We ran PBEsol on a sheet of BiSbS3 and found that its calculated lowest direct bandgap is 1.166 eV.
Experiment gives MgGeN2 (Pna21) a band gap of 4.28 eV (film, optical transmittance). When MgGeN2 in R3m (at 10 gigapascals) is calculated with PBEsol+D3(BJ), the calculated lowest direct bandgap is 0.469 eV.
When a sheet of MoSeTe is calculated with r²SCAN, the calculated lowest direct bandgap is 1.334 eV.
We ran PBE on Pb2BiTaO6 in Amm2 (+1% biaxial strain in the (001) plane, other dimensions held) and found that its calculated lowest direct bandgap is 1.980 eV.
When unstrained WO3 (P21/c) is measured, the smallest direct gap is 3.5 eV (direct optical gap, photoelectrochemical). When ReO3-type WO3 (uniaxial strain ∥ [001]: -2%) is calculated with GLLB-SC, the calculated lowest direct bandgap is 3.044 eV.
We ran HSE06 on InGe2SbTe5 in P3m1 and found that its calculated lowest direct bandgap is 0.811 eV.
When Cu3N (cubic anti-ReO3, Pm-3m) is measured, the smallest direct gap is 1.68 eV (film, 300 K, FTIR transmission and reflection). When cubic Cu3N (uniaxial strain ∥ [001]: -3.6%) is calculated with r²SCAN, the calculated lowest direct bandgap is 0.721 eV.
We ran AM05+U on SnZnO2 (tin zinc oxide) in Cm (at 12 gigapascals) and found that its calculated lowest direct bandgap is 1.367 eV.
When aluminate sodalite Cd4Al6O12S is calculated with HSE06@PBE, the calculated lowest direct bandgap is 4.324 eV.
When LuNbP2I2 in Pm (biaxial ε_∥ = +4.5%, (100) plane) is calculated with HSE06@PBE, the calculated lowest direct bandgap is 1.855 eV.
In the lab, CuInSe2 (chalcopyrite, I-42d) at ambient pressure shows a band gap of 1.05 eV. We ran HSEsol on CuAu-type CuInSe2 (at 1.5 gigapascals) and found that its calculated lowest direct bandgap is 0.649 eV.
In experiments on ZnF2 (P42/mnm) at ambient pressure, the band gap is 7.0 eV. We ran PBEsol on rutile ZnF2 (at 2.5 gigapascals) and found that its calculated lowest direct bandgap is 3.391 eV.
We ran HSE06@PBE on In3P2As in Imm2 and found that its calculated lowest direct bandgap is 1.091 eV.
When KInS2 in R-3m (+0.75% biaxial strain in the (0001) plane) is calculated with HSE06@PBE, the calculated lowest direct bandgap is 3.082 eV.
We ran PBE on HfSiC2 in R3m and found that its calculated lowest direct bandgap is 1.259 eV.
When PbSiC2 in P3m1 is calculated with r²SCAN, the calculated lowest direct bandgap is 0.539 eV.